With HSE06, we obtain for orthorhombic Sn5PbSiO8 in Imm2, #44 a theoretical E_gap of 2.1 eV.
Calculations on LuHBr2 in P63/mmc with rVV10 (remark: without LO-TO splitting) yield a maximum zone-center phonon frequency (no LO-TO splitting) of 1123 1/cm.
With PBEsol, we obtain for rhombohedral ordered CaS0.5Se0.5 in R-3m, #166 a V/N of 24 Å³ per atom.
With PBEsol, we obtain for tetragonal ordered In0.25Ga0.75P0.5Sb0.5 in P-4m2, #115 (biaxial ε_∥ = -3%, (001) plane) a V/N of 25 Å³ per atom.
Calculations on CaZn3Se4 in P-43m with LDA yield a theoretical minimum direct band gap of 1.457 eV.
With PET-MAD-S 1.6 (machine-learned potential), we obtain for tetragonal BaYSe2F in P4/mmm, #123 a C44 of 18.49 GPa, a Hill-averaged Poisson ratio of 0.266, a longitudinal wave velocity of the polycrystalline aggregate of 4.541 km s⁻¹, a polycrystalline shear wave velocity of 2.566 km s⁻¹ and a θ_D^el of 282.0 K.
Calculations on tetragonal Ca4BiTe2Cl in I4/mmm, #139 with GLLB-SC (remark: doubtful) yield an effective mass of electrons of 0.40 m0.
Calculations on CsHS in P21/m with PBEsol (remark: without LO-TO splitting) yield a maximum zone-center phonon frequency (no LO-TO splitting) of 2571 1/cm.
Calculations on GaAl4N5 in Imm2 (+1% uniaxial strain along [100]) with r²SCAN yield a unit cell dimension a of 3.139 Å, a unit-cell edge length b of 15.56 Å, a length of lattice vector c of 4.366 Å, a volumetric mass density of 3.857 g/cm3, a ⟨d_NN⟩ of 1.894 Å and a minimum first-shell distance around Ga of 1.948 Å.
Calculations on trigonal Ba2CoZnO2Se2 in P3m1, #156 with HSE06 (remark: not the ground state) yield a theoretical E_gap of 2.6 eV.
Calculations on orthorhombic Sc2Ni2Sn intermetallic in Immm, #71 with PBEsol yield a V/N of 17 Å³ per atom. As measured, Sc2Ni2Sn (P4/mbm) has a volume of 17.00 Å³/atom (diffraction).
With v2-sregTM, we obtain for cubic barium ruthenium zinc oxide (Ba2RuZnO6) in Fm-3m, #225 (under uniaxial strain of -2% in the [111] direction) (remark: not the ground state) a density of states within about 0.2 eV of the Fermi energy of 0.498 states/eV per atom, a DOS spin polarization near E_F of 99.64 % and a maximum local spin moment of 1.283 μB.